When monoclinic Sc5O2 (space group C2/m, monoclinic) is calculated with r2SCAN, the volume is 16.8 Å³/atom.
We ran r2SCAN on WFeB (space group Pnma) and found that its volume is 10.4 Å³/atom.
We ran r²SCAN+rVV10 on hexagonal KAu6In4 (space group P-6m2, hexagonal) and found that its volume is 21.7 Å³/atom.
When permingeatite (Cu3SbSe4) is calculated with r2SCAN, the volume is 22.6 Å³/atom. When it is measured, the volume is 22.59 Å³/atom (diffraction).